HSE06 hybrid DFT gives the (100) surface of ZrTiO4 (I-4m2) (5.8 Å film) a valence band maximum below the vacuum level of 7.6 eV.
DFT-LDA predicts that the (11-20) surface of AuAlTe2 (P3m1) (8.8 Å film) (remark: doubtful: it includes the strain energy of another functional's geometry) has a surface energy γ of 0.0 J/m2.
DFT (PBEsol) gives a neutral As vacancy (4-fold site) in CsCd4As3 (R-3m) (32-atom cell) a density of states within about 0.4 eV of the Fermi energy of 0.130 states/eV per atom.
PET-OMat-S+D3(BJ) (machine-learned potential) gives ordered Hg₀.₅Zn₀.₅O (P3m1) a cell volume per atom of 15 Å^3/atom.
DFT (PBEsol) predicts that a neutral Ba-site vacancy (VBa) in BaTiO₃ (Pm) (30-atom cell) has a mean radial shift ⟨Δr⟩ of the defect's first neighbours (negative if inward) of 0.040 Å and a largest displacement of a host atom of 0.098 Å.
DFT-LDA predicts that Hf3SSe5 (R3) has an electron band mass of 0.45 m₀.
r2SCAN+D3(BJ) predicts that 2H-GaS has a calculated minimum vertical band gap of 2.284 eV. In the lab, it shows a smallest direct gap of 2.92 eV (modulated reflectance at room temperature).
HSE06 hybrid DFT gives rock-salt KF(001) surface (5.3 Å film) a calculated minimum vertical band gap of 6.617 eV. As measured, bulk KF (Fm-3m) has a band gap of 10.8 eV.
HSE06@PBE predicts that ordered Ga₀.₇₅Al₀.₂₅N (Pmc2₁) has a calculated band-gap energy of 3.5 eV. As measured, Ga0.75Al0.25N (alloy, amorphous) has an optical gap of 4.1 eV (film, from transmission cutoff near 300 nm, UV-visible transmission).
DFT (PBEsol) gives the (11-20) surface of SnSi5 (P3m1) (7.9 Å film, hydrogen-capped) a γ (relative to bulk and molecular H₂) of 0.112 J/m2.
DFT (PBE) gives TlI (I4/mmm) (under +1% of biaxial strain in the (001) plane) a calculated largest spacing between adjacent energy levels near the Fermi level of 2.257 eV and a calculated gap between the highest occupied and lowest unoccupied levels of 2.257 eV. In experiments on unstrained TlI (Cmcm), the band gap is 2.79 eV.
r2SCAN meta-GGA gives As substituting for Ge (AsGe) (site 4 of 5) in Ge₅Sn₇ (Pmm2) (20% As) a density of states within about 0.4 eV of the Fermi energy of 0.144 states/eV per atom.
HSE06 hybrid DFT gives a 2D form of InTe (R3m) (3 layers) a calculated band-gap energy of 1.3 eV. In experiments on InTe (P63/mmc), the band gap is 1.8 eV (film, 2 layers, scanning tunnelling spectroscopy).
RPBE predicts that 2H-InAs(101̄0) surface (11.2 Å film) (remark: doubtful: it includes the strain energy of another functional's geometry) has a surface energy γ of 0.3 J/m2. Experiment gives InAs (F-43m) a surface energy of 0.43 J/m² (single crystal, (110) face, indentation).
DFT (PBEsol) predicts that PtGe₂(010) surface (Pnnm) (9.3 Å film) has a mean nearest-neighbor separation of 2.477 Å, a film thickness t from the outermost nuclear positions of 7.774 Å and a shortest interatomic contact of 2.439 Å.
r2SCAN meta-GGA predicts that brookite TiO₂(010) surface (9.3 Å film) has a CBM depth below vacuum of 5.2 eV. In experiments on TiO2 (phase not stated), the electron affinity is 4.2 eV (approximate, solar cell photoanode).
DFT (PBEsol) gives CuAl2-type Zr₂Fe an E_f of -0.2 eV per atom.
LAK gives a neutral Pd interstitial in ZrPdSn (F-43m) (24-atom cell, from the pure elements) (remark: doubtful: it includes the strain energy of another functional's geometry) a formation enthalpy of 0.7 eV.
DFT (PBE) predicts that GeSiCSn (R3m) has a density of states within about 0.2 eV of the Fermi energy of 0.048 states/eV per atom.
DFT (PBE) gives Fe₃CoB₂(110) surface (Fmm2) (5.4 Å film) a net spin moment of 1.3 μB/atom.
DFT (PBEsol) gives a neutral Zn-site vacancy (VZn) in ZnGeO₃ ilmenite (40-atom cell, from the pure elements) a formation enthalpy of 6.0 eV.
DFT (PBE) gives a neutral Si-on-Ge antisite in Sn2GeSi (R3m) (28-atom cell) a mean radial shift ⟨Δr⟩ of the defect's first neighbours (negative if inward) of -0.060 Å and a largest displacement of a host atom of 0.064 Å.
DFT (PBEsol) gives TiTaC(112̄0) surface (P3m1) (7.6 Å film) a calculated band-gap energy of 0.0 eV.
r2SCAN meta-GGA gives Ti₄Co₇Ge₆ (Im3̄m) (remark: doubtful: the average over energy may be far from the value at the Fermi level itself, and can even change the other way) a density of states within about 0.4 eV of the Fermi energy of 0.541 states/eV per atom.